Simulation summary

Ba1 O8 V4 (space group C2/m, No. 12)
functional: DFT (r2SCAN)
net moment: 0.1 μB per atom

Nb1 O8 Ta1 V2 (space group Immm, No. 71)
functional: rSCAN
net moment: 0.3 μB per atom

Cu4 Ni3 (space group I4/mmm, No. 139)
functional: SCAN
net moment: 0.2 μB per atom

Mn5CoO8 (space group C2/m)
functional: PBE+U
net moment: 0.1 μB per atom

Co1 Ni1 Pd1 Pt1 (space group Cmmm, No. 65), ε_[001] = +0.5%, uniaxial
functional: DFT (PBE)
net moment: 0.8 μB per atom

F4 Ni1 O12 V7 (space group Cm, No. 8)
functional: DFT (r2SCAN)
net moment: 0.5 μB per atom

Hg1 O8 V3 Y1 (space group Cmc21, No. 36)
functional: DFT (r2SCAN)
net moment: 0.0 μB per atom

Na2 Ni2 O7 Si2 (space group Ama2, No. 40)
functional: PBE+U
net moment: 0.3 μB per atom

Fe9 Pd2 Pt1 (space group P4/mmm, No. 123), +1% (001) biaxial strain
functional: DFT (PBEsol)
net moment: 2.1 μB per atom

Ca4 Fe8 Mn1 O17 (space group C2, No. 5)
functional: DFT (r2SCAN)
net moment: 0.5 μB per atom

CsCl-type MnAu
functional: DFT (PBE)
net moment: 0.0 μB per atom

Co2 Cr1 Fe3 O8 (space group R-3m, No. 166), -0.75% (0001) biaxial strain
functional: DFT (PBE)
net moment: 0.6 μB per atom
experiment: unstrained CoFe1.5Cr0.5O4 (alloy, Fd-3m): saturation moment per atom = 0.416 μB (5 K, SQUID hysteresis loop to 5 T)

Cr2 Na1 S4 (space group P2/m, No. 10)
functional: hybrid DFT (HSE06)
net moment: 0.7 μB per atom

L10 MnNi (space group P4/mmm), at 6 GPa
functional: DFT (PBEsol)
net moment: 0.0 μB per atom

Mn1 Zn3 (space group Pm-3m, No. 221)
functional: DFT (LDA)
net moment: 0.4 μB per atom

ilmenite-type ZnMnO3
functional: PBE+U
net moment: 0.6 μB per atom

Mn3OF5 (space group P-1), +4.5% biaxial strain in the (001) plane, other dimensions held
functional: DFT (PBEsol)
remark: not the ground state
net moment: 1.6 μB per atom

Br4 Cr4 O1 S3, isolated sheet, biaxial in-plane strain ε = +0.5%
functional: PBE+U
net moment: 1.0 μB per atom

Fe3 Li4 Ni1 O8 (space group R-3m, No. 166)
functional: WC
net moment: 0.3 μB per atom

HfZrCrN3 (space group I4mm)
functional: AM05
net moment: 0.4 μB per atom

Co3 Cu4 (space group R-3m, No. 166), +3% (0001) biaxial strain
functional: DFT (PBEsol)
net moment: 0.7 μB per atom

Co1 H1 (space group Fm-3m, No. 225)
functional: DFT (r2SCAN)
net moment: 0.7 μB per atom

L10 NiFe (space group P4/mmm)
functional: DFT (r2SCAN)
net moment: 1.8 μB per atom
experiment: Fe0.5Ni0.5 (alloy, Fm-3m): saturation moment per atom = 1.69 μB (experimental value quoted from Swartzendruber et al.)

Ruddlesden–Popper Sr3V2O7
functional: DFT (PBE)
net moment: 0.1 μB per atom